Calculated properties

In experiments on InN (P63mc), the C12 is 104 GPa (wurtzite, 300 K). In experiments on InN (P63mc), the C11 is 225 GPa (film, grazing-incidence inelastic x-ray scattering), the C13 is 108 GPa (film, grazing-incidence inelastic x-ray scattering) and the C33 is 265 GPa (film, grazing-incidence inelastic x-ray scattering). With GGA-PBE, we obtain for wurtzite indium(III) nitride (remark: doubtful) a shear modulus (Hill average) of 51.44 GPa, a Young's modulus (Hill average) of 135.1 GPa, an elastic constant C11 of 195.4 GPa, an elastic constant C12 of 92.37 GPa, an elastic constant C13 of 75.27 GPa and an elastic constant C33 of 204.9 GPa. With LDA, we obtain for SnSiO$_{4}$ (space group P6$_{3}$) (-3% (0001) biaxial strain) a calculated smallest direct gap of 2.906 eV. Calculations on Al$_{5}$GaN$_{6}$ (space group P31m) (-3% uniaxial strain parallel to [0001]) with HSE06@PBE yield a calculated band gap of 5.09 eV. Calculations on La2FeAlO6 (space group R-3) (+1.5% biaxial strain in the (0001) plane) with GGA-PBE (remark: not the ground state) yield a net moment of 0.50 μB per atom. With GGA-PBEsol, we obtain for chalcopyrite AIS (space group I-42d) (-1% (110) biaxial strain) (remark: without LO-TO splitting) a top optical phonon of 316 cm⁻¹. With GGA-PBEsol, we obtain for MnCoW$_{2}$O$_{8}$ (space group P2) (-2.25% uniaxial strain parallel to [001]) a volume of 10.7 Å³ per atom. With r²SCAN, we obtain for HfZr$_{2}$TiO$_{8}$ (space group C222) (+1% (001) biaxial strain) a volume of 13.6 Å³ per atom. Calculations on beryllium (Be) (space group P6$_{3}$/mmc) (+1.6% (0001) biaxial strain) with AM05 yield a density of states within about 0.2 eV of the Fermi level of 0.068 states/eV per atom and a mean in-plane stress, positive in tension of 5.719 GPa.